cubic BaCl2 in Fm-3m, +0.5% uniaxial strain along [001]
functional: GGA-PBEsol
V/N: 32 Å^3/atom
experimental value: unstrained BaCl2 (Fm-3m): volume = 32.95 Å³/atom (diffraction)

AgBi2S3Br in P21/m, #11, +2.4% uniaxial strain along [100]
functional: GGA-PBEsol
V/N: 23 Å^3/atom

RuNiAl2 in Fm-3m, #225
functional: GGA-PBE
V/N: 13 Å^3/atom

ordered Ge1.5Si1.5N4 in Pm, #6
functional: WC
V/N: 12 Å^3/atom